PBEsol gives matlockite-type PbBrF a bulk modulus B of 47 GPa. B3LYP gives Zn2MoO7Se (#4) (remark: it relaxed far from the starting structure) a calculated band gap of 5.66 eV. Measurements on LiBH4 (Pnma) find a formation enthalpy of -190.8 kJ/mol (298 K). PET-MAD (a learned potential that was trained on r2SCAN), at its own relaxed structure and not DFT's gives LiBH4 (Pnma) an E_form of -0.38 eV atom⁻¹. Experimentally, Ni12Yb2P7 (P-6) has a = 9.051, c = 3.658 Å (diffraction). LDA gives Ni12Yb2P7 (#174) a cell length a of 8.860 Å and a c of 3.567 Å.